Computed values

* BiNbO4 (C2/c): r2SCAN+rVV10 B0 148 GPa
* AlGaBeO₄ (Pnma): MPB, on r2SCAN with the gap of HSE06 lower wavelength bound of a waveguide's anomalous-dispersion regime 526 nm
* PbLa₂N (P4/nmm): DFT-LDA calculated density 7.95 g/cm^3, decomposition energy ΔEd (compound minus competing phases) 44 meV per atom, density of states at the Fermi level 0.81 per eV per atom
* Ga₁₂ZnRb₄Sb₄P₆ (I4̄3m), temperature: 300: Boltzmann equation in PET-MAD, on a structure that the potential relaxed and DFT didn't coherence fraction κC/κL at 300 K (MLIP, BTE) 13.85 %, τ_4ph⁻¹/τ_tot⁻¹ for heat-carrying phonons at T = 300 K (machine-learned potential, Boltzmann equation) 6.0 %, phonon mean free path at 50% cumulative lattice thermal conductivity at 300 K (BTE, machine-learning potential) 36.3 nm, 300 K lattice thermal conductivity (LTC) along a from the Peierls–Boltzmann equation using a machine-learned potential 1.79 W/(m·K), b-axis lattice thermal conductivity at 300 K (machine-learned interatomic potential, phonon BTE) 1.79 W/(m·K), κL along c at 300 K (MLIP-BTE) 1.79 W/(m·K)
* TaCu₂TlTe₄ (C2), temperature: 600, bands: hse06, carriers: holes, doping: 19: derived from AMSET without the carriers' screening of phonons (r2SCAN's bands fitted to HSE06's, with spin-orbit coupling), and from the phonons' Boltzmann equation (r2SCAN+rVV10) p-type zT_max at 600 K with κ_lat extrapolated from 300 K 1.02
* (SF3)(BF4) (Pnma), (101) surface: r2SCAN meta-GGA ionization potential 8.95 eV
* epsilon-Ag3Sn (Pmmn), (100) surface: r2SCAN meta-GGA E_vac − EF 4.52 eV
* PtGeS (Pca2₁), carriers: electrons: HSE06 hybrid DFT min[E_CB2(k) − E_CB1(k)] for k near the CBM (HSE06, up to 5 eV) 0.23 eV
* CoSnTa2O8 (C2/c): derived from displacements and Berry phases for the dielectric response (r2SCAN+U) lowest polar phonon frequency 188 cm^-1
* niobium digermanide (P6₂22), spin-orbit: if heavy: r2SCAN meta-GGA r2SCAN logarithmically averaged phonon energy ħω_log, with the spin-orbit coupling correction if any 20.0 meV, clean-limit λL (r2SCAN, SOC-corrected where applicable) 76 nm, coherence length ξ of the defect-free superconductor from r2SCAN, with any correction for spin-orbit interaction 39 nm, relative spread of the superconducting gap over the Fermi surface (r2SCAN, with any SOC correction) 21 %, product λ⟨ω²⟩ of EPC constant and mean square phonon frequency in r2SCAN, with any SOC correction 346 meV²
* Al₃GaZn₁₂Sb₈Te₁₀ (P1), (301) slab: r2SCAN+rVV10 (remark: may be polar) E_surf 0.62 J m⁻²
* Zn(OH)₂·H₂O (R3): r2SCAN meta-GGA modulus of rigidity (G) 9 GPa, elastic modulus 24 GPa
* Ag₂SiS₃ (Cmc2₁): HSE06 hybrid DFT calculated band gap 2.31 eV
* Sn₂GeTe₃ (P3m1): r2SCAN meta-GGA heat of formation -0.17 eV atom⁻¹
* PdLi₂Si (P6₃/mmc), (0001) slab: r2SCAN meta-GGA E_vac − EF 2.80 eV
* Y₄C₂F (Imma): r2SCAN meta-GGA heat of formation -1.20 eV atom⁻¹
* IrSiSe (P2₁/c): r2SCAN meta-GGA electronic dielectric permittivity εel (r2SCAN meta-GGA) 14.62
* aluminium nitride (P6₃mc): r2SCAN meta-GGA heat of formation -1.05 eV atom⁻¹; vs experiment: AlN (hexagonal, P63mc): formation enthalpy -318 kJ/mol (298 K)
* ThSi2 (I41/amd): r2SCAN meta-GGA atomic volume 20.5 Å³ per atom; vs experiment: volume 20.35 Å³/atom (diffraction)
* fluorapatite (pentacalcium fluoride triphosphate): r2SCAN meta-GGA calculated band gap 6.41 eV
* Sn₂CuCa₆N (Fm3̄m): r2SCAN meta-GGA B0 43 GPa
* titanium dicarbide (C2/c), (111) slab: r2SCAN meta-GGA E_vac − EF 4.16 eV
* AsSe₂ (P3̄m1): rev-vdW-DF2 magnetization M 0.00 μB/atom
* scandium orthoborate (P2₁/c): r2SCAN meta-GGA modulus of rigidity (G) 103 GPa, elastic modulus 259 GPa